{"compound": "orthorhombic NiPtCoFe", "space_group": "Pmmm", "method": "PET-OMat-S (machine-learned potential)", "remark": "without LO-TO splitting", "highest zone-center phonon frequency [cm⁻¹]": 240}
{"compound": "rocksalt LiCl", "method": "DFT-r2SCAN", "remark": "doubtful; without LO-TO splitting", "highest zone-center phonon frequency [cm⁻¹]": 211, "lab value": "LiCl (Fm-3m): highest zone-centre phonon = 201 cm⁻¹ (film, far-infrared transmission)"}
{"compound": "trigonal ZnCdS₂", "space_group": "P3m1", "system": "+1.5% equibiaxial strain in (0001)", "method": "DFT-PBE", "remark": "without LO-TO splitting", "highest zone-center phonon frequency [cm⁻¹]": 315}
{"compound": "GeSi5", "space_group": "P2/m", "system": "at 1 GPa", "method": "GFN1-xTB (tight binding)", "remark": "without LO-TO splitting", "highest zone-center phonon frequency [cm⁻¹]": 455}
{"compound": "hexagonal MoWS₄", "space_group": "P6̄m2", "system": "-2% equibiaxial strain in (0001)", "method": "GFN1-xTB (tight binding)", "remark": "doubtful: it relaxed to a cell whose proportions differ from the given one's by over 8%; without LO-TO splitting", "highest zone-center phonon frequency [cm⁻¹]": 458}
{"compound": "InGaAsSb", "space_group": "P3m1", "system": "+3% shear strain between [0001] and [1-100]", "method": "DFT-PBEsol", "remark": "without LO-TO splitting", "highest zone-center phonon frequency [cm⁻¹]": 237}
{"compound": "orthorhombic SnHfO₄", "space_group": "Cmmm", "system": "+0.8% equibiaxial strain in (100)", "method": "DFT-PBE", "remark": "without LO-TO splitting", "highest zone-center phonon frequency [cm⁻¹]": 725}
{"compound": "tetragonal Ta₂Te₅", "space_group": "I4/mmm", "method": "MACE-MPA-0 (machine-learned potential)", "remark": "without LO-TO splitting", "highest zone-center phonon frequency [cm⁻¹]": 214}